First-principles data

At the HSE level, K4 Ni1 O4 (I-4) shows a formation energy of -1.07 eV per atom. At the r²SCAN level, B6 Gd1 Mg1 Os1 (P2/m) shows a formation energy of -0.40 eV per atom. At the r²SCAN level, La1 Pt3 Rh2 (P6/mmm) shows a formation energy of -0.65 eV per atom. At the r2SCAN+U level, Fe1 K1 Mn1 O4 (P21/m) shows a formation energy of -1.87 eV per atom. According to r2SCAN+U, Ba2 Mn1 O6 Ti1 (R-3m) has a formation energy of -2.96 eV per atom. According to r2SCAN+rVV10, cesium tetrafluoroaurate (Immm) has a formation energy of -1.99 eV per atom. At the r²SCAN level, Al1 La2 Lu1 O6 (R-3) shows a formation energy of -3.64 eV per atom. According to r²SCAN, Cu1 F6 Ni1 Pb1 (P21) has a formation energy of -2.17 eV per atom. According to r2SCAN+D4, C3 Cl4 S2 (P21/m) has a formation energy of -0.05 eV per atom. According to r2SCAN+U, Rb5Ni2Pd3F15 (R-3m) has a formation energy of -2.35 eV per atom. At the r²SCAN level, CaAu3Ge2 (Imma) shows a formation energy of -0.24 eV per atom. At the r²SCAN level, Mn2 Rh3 Sb1 (P-3m1) shows a formation energy of -0.53 eV per atom. According to r²SCAN, B2 F1 Li3 O4 (C2/c) has a formation energy of -2.64 eV per atom. At the r2SCAN+U level, Rb2AgNiF6 (I4/mmm) shows a formation energy of -2.36 eV per atom. At the r2SCAN+U level, MnWO4 (P2/c) shows a formation energy of -2.25 eV per atom. Experimentally, MnWO4 (P2/c) has a formation enthalpy of -1305 kJ/mol (monoclinic, 298 K). According to r2SCAN+rVV10, Br6 Hf1 V1 (P-31m) has a formation energy of -1.46 eV per atom. According to r2SCAN+U, B1 Bi1 Ni1 O4 (Pnma) has a formation energy of -1.80 eV per atom. At the r²SCAN level, Zr3MoO8 (I-42m) shows a formation energy of -3.25 eV per atom. According to GGA-PBE, Co1 Sb1 Th1 (F-43m) has a formation energy of -0.70 eV per atom. According to r²SCAN, Au1 Cs2 In1 (Cmcm) has a formation energy of -0.23 eV per atom. At the GGA-PBE level, Rh3 Te1 (P63/mmc) shows a formation energy of 0.03 eV per atom. According to GGA-PBE, Fe1 V1 (Pm-3m) has a formation energy of -0.14 eV per atom. At the GGA-PBEsol level, C2 Mo2 Ti1 (R-3m) shows a formation energy of -0.48 eV per atom. According to r²SCAN, In1 Mn1 Na1 S3 (P21) has a formation energy of -1.07 eV per atom. At the GGA-PBE level, Ge1 Ir1 (Pnma) shows a formation energy of -0.30 eV per atom. When it is measured, the formation enthalpy is -66.2 kJ/mol (by direct synthesis calorimetry). At the r²SCAN level, Co2 Mn2 P2 Zr1 (Pnnm) shows a formation energy of -0.72 eV per atom. At the r2SCAN+rVV10 level, N2 O2 P1 Ta1 (P4322) shows a formation energy of -1.83 eV per atom. According to r²SCAN, Nb2V4O13 (Cm) has a formation energy of -2.69 eV per atom. According to r2SCAN+rVV10, B6 Cu1 S2 Si1 (C2/m) has a formation energy of -0.18 eV per atom. At the GGA-PBE level, tungsten thiotetrachloride (P-1) shows a formation energy of -0.86 eV per atom. At the r²SCAN level, Au1 La2 Na1 O4 (C222) shows a formation energy of -2.55 eV per atom. At the r2SCAN+rVV10 level, Co1 Cs1 O2 (P212121) shows a formation energy of -1.48 eV per atom.